First-principles data

## Fe2Pt2PdNi2 (#12), ε_[001] = +1%, uniaxial
PET-OMat-S (machine-learned potential) results
energy difference ΔE with respect to the unstrained lattice: 0.784 meV/atom
uniaxial stress (+ tensile, − compressive): 1.933 GPa

## wurtzite-kesterite Ag2ZnSiS4, under an applied pressure of 1.5 GPa
DFT-PBEsol results
directionally averaged hole effective mass (harmonic mean): 0.758 m_0

## Pb4Fe3O8Cl (P4/mmm), at 6 GPa
MACE-MPA-0 (machine-learned potential) results
average volume per atom: 14.5 Å³/atom
lab value: Pb4Fe3O8Cl (P4mm) at ambient pressure: volume 14.70 Å³/atom (diffraction)

## C4H10O (#1), under an applied pressure of 1.5 GPa
rVV10 results
average volume per atom: 6.8 Å³/atom
lab value: C4H10O (P1) at ambient pressure: volume 7.99 Å³/atom (110 K, diffraction)

## PtMnPb2O6 (#148)
DFT-HSE06 results
D(E) averaged from about 0.2 eV below to about 0.2 eV above EF: 0.119 states/eV per atom
spin polarization around the Fermi energy: 87.52 %
largest local spin magnetic moment μ_spin: 3.316 μ_B

## CaMgSn2Al (#119), lattice fixed to that of CaMgGa2Al
optPBE-vdW results
D(E) averaged from about 0.2 eV below to about 0.2 eV above EF: 0.385 states/eV per atom

## AuAl8 (#139), ε_biax = -0.75% in the (100) plane
MACE-MPA-0 (machine-learned potential) results
average volume per atom: 16.4 Å³/atom

## SnPb2TeO4Br2 (Amm2), -2.4% biaxial strain in the (100) plane
DFT-r2SCAN results
conduction-band effective mass: 0.33 m_0

## β-PbO, under an applied pressure of 1 GPa
DFT-HSE06 results
calculated electronic band gap: 2.91 eV
lab value: PbO (orthorhombic beta, Pbcm) at ambient pressure: band gap 2.5 eV

## MnP-type WP (Pnma), +3.6% shear strain between [001] and [100]
PET-OMat-S (machine-learned potential) results
energy difference ΔE with respect to the unstrained lattice: 8.700 meV/atom
τ_shear: 5.235 GPa

## ZnBiP (#156)
rVV10 results
E_f: 0.11 eV atom⁻¹

## Pb2Sn3O8 (#12)
DFT-PBEsol results
min. optical phonon freq. at Γ (imag. as negative): 73.51 cm^-1
average ε∞: 4.815
mean long-wavelength refractive index: 2.194